Calculated properties

[GGA-PBEsol] Pd16AgAu (space group C2/m): cell volume per atom = 14.8 A^3/atom
[HSE] SnPbTi2O6 (space group I4mm): cell volume per atom = 13.5 A^3/atom
[r²SCAN] Mg3La4Ge (space group P4/mmm): cell volume per atom = 30.2 A^3/atom
[GGA-PBEsol] Tb2Co2Al (space group Immm): cell volume per atom = 17.3 A^3/atom
[GGA-PBEsol] TaRuCuPt3 (space group R3m): cell volume per atom = 15.0 A^3/atom
[GGA-PBEsol] IrNi2Ge2Si (space group P4mm): cell volume per atom = 13.5 A^3/atom
[PET-OMat-S (machine-learned potential)] copper cadmium tin selenide (Cu2CdSnSe4) (space group Fmm2): cell volume per atom = 25.3 A^3/atom; vs experimental value: Cu2CdSnSe4 (I-42m): volume = 24.26 Å³/atom (diffraction)
[LDA+U] 2H-barium nickelate (space group P63/mmc): cell volume per atom = 12.6 A^3/atom; vs experimental value: volume = 13.20 Å³/atom (diffraction)